Calculated properties

AlGa2NAs2 (Imm2, no. 44) / MACE-MPA-0+D3(BJ) (machine-learned potential) (remark: doubtful: it relaxed to a cell whose proportions differ from the given one's by over 8%) / formation energy -0.36 eV atom⁻¹
NbKO3 (Amm2, no. 38), started as Amm2 / MACE-MPA-0+D3(BJ) (machine-learned potential) / formation energy -2.66 eV atom⁻¹ [measured: formation enthalpy -1336 kJ/mol, or -2.769 eV/atom (orthorhombic perovskite, powder, 298 K, oxide melt solution calorimetry with thermochemical cycle)]